First-principles data

Formula & Symmetry & System & Functional & Remark & Result & measured \\
\hline
MnZrO3 & #161 & - & MS2 & doubtful & electron effective mass 2.58 m_e & - \\
Xe & Fmmm & - & rVV10 & - & optical absorption threshold at 10 per micron 6.411 eV; reflectance at 589 nm 6.043 %; 589 nm refractive index 1.652; Im(ñ) at 589 nm 0.000; 193 nm refractive index 2.091; Im(ñ) at 193 nm 0.154 & Xe (solid, Fm-3m): refractive index 1.49 (40 K) \\
MnAuAg & I4mm & - & GGA-PBEsol & - & a 3.321 Å; c-axis lattice parameter 8.667 Å; D_calc 12.50 g cm⁻³; mean NN distance 2.726 Å & - \\
CsAuBr2I & #139 & - & GAM & without LO-TO splitting & ω_max(Γ) 194 cm⁻¹ & - \\
Sc4PtCo2Ga & #166 & - & GGA-PBEsol & - & minimum optical phonon frequency ω_min at the Γ point (imaginary modes negative) 84.61 cm⁻¹ & - \\
CaCu2Se2 & #164 & - & r2SCAN meta-GGA & - & harmonic mean of the directional hole effective masses 0.330 m_e & - \\
Pb4TiRuO8 & #65 & - & LAK & - & largest single-site spin moment (m_max) 1.505 Bohr magnetons & - \\
CaTiIrAl & #129 & - & PBEsol+DMFT & - & largest lasting magnetic moment of any d shell in the paramagnetic regime 0.078 Bohr magnetons; largest unscreened (instantaneous) d-shell local moment 1.638 Bohr magnetons; m*/m_band 1.083 & - \\
WMn2Zn & #123 & - & r2SCAN meta-GGA & doubtful & ΔEf 0.09 eV atom⁻¹ & - \\
RbMgNaTe2 & #119 & - & r2SCAN meta-GGA & - & ΔEf -1.15 eV atom⁻¹ & - \\
CuPt-ordered In2PAs & - & - & GFN1-xTB (tight binding) & - & mean atomic volume 27.2 Å^3/atom & - \\
AgCu3 & #59 & - & EAM (force field) & - & mean atomic volume 13.6 Å^3/atom & - \\
Sc2SiSe & Cmcm & - & r2SCAN meta-GGA & - & density of states within about 0.2 eV of the Fermi energy 0.449 states/eV per atom & - \\
Pd3TeSSe4 & #156 & - & HSE06+D3(BJ) & - & density of states within about 0.2 eV of the Fermi energy 0.310 states/eV per atom & - \\
TaI3Br & C2/m & - & evGW0@r2SCAN & - & calculated smallest direct gap 1.729 eV & - \\
ZrNbSi4C6 & #25 & - & mTASK & - & density of states within about 0.4 eV of the Fermi energy 0.159 states/eV per atom & - \\
C6Br2N4S2 & #14 & at a pressure of 6 GPa & r2SCAN+D3(BJ) & - & electron effective mass 1.27 m_e & - \\
Co2PdFe4 & #107 & - & GGA-PBEsol & - & magnetic moment per atom 2.02 Bohr magnetons per atom & - \\
Sr2BiNbO6 & #12 & - & HSE06 hybrid DFT & - & calculated band gap 2.95 eV & - \\
Co2Pt7 & P-31m & - & AM05 & - & magnetic moment per atom 0.68 Bohr magnetons per atom & - \\
InS & #164 & - & HSE06+D3 & - & calculated band gap 1.68 eV & InS (β, orthorhombic, Pnnm): band gap 2.07 eV (indirect) \\
VSnO4 & #26 & - & HSE06 hybrid DFT & - & calculated band gap 2.66 eV & - \\
Cs2PbCrCl6 & Fm-3m & spins ferromagnetic & rMS-RPBEl & - & magnetic moment per atom 0.40 Bohr magnetons per atom & - \\
La3RuSi & #221 & - & SCAN & - & density of states within about 0.2 eV of the Fermi energy 0.477 states/eV per atom & - \\
IrPt5 & #12 & at a pressure of 12 GPa & GGA-PBEsol & - & mean atomic volume 14.3 Å^3/atom & - \\
Pt3Pd7 & #38 & - & PET-OMat-S (machine-learned potential) & - & ΔEf -0.03 eV atom⁻¹ & - \\
VPtSe4 & #12 & in the MnPtSe4 lattice & r2SCAN+rVV10 & - & mean NN distance 2.522 Å; mean V-site bond distance (CN = 6) 2.532 Å & - \\
MgSiN2 & Cm & on the lattice of MgGeN2 & r2SCAN meta-GGA & doubtful & harmonic mean of the directional hole effective masses 1.462 m_e & - \\
Zr2NiGeSi & #12 & (001) plane strained biaxially by +2.4%, remaining dimensions unchanged & HISS & - & density of states within about 0.2 eV of the Fermi energy 0.397 states/eV per atom & - \\
FeCoPtNi & P2/m & +2% biaxial strain in the (100) plane, other dimensions held & GGA-PBEsol & - & mean NN distance 2.557 Å; shortest Co nearest-neighbour distance 2.557 Å; distance from cobalt to the furthest atom in its first coordination sphere 2.686 Å & - \\
Co2Cu5Ni5 & C2/m & - & r2SCAN meta-GGA & - & ΔEf 0.08 eV atom⁻¹ & - \\
rock-salt YSe & Fm-3m & - & GGA-PBEsol & - & incompressibility 88 GPa & bulk modulus 82 GPa (powder, high-pressure energy-dispersive XRD) \\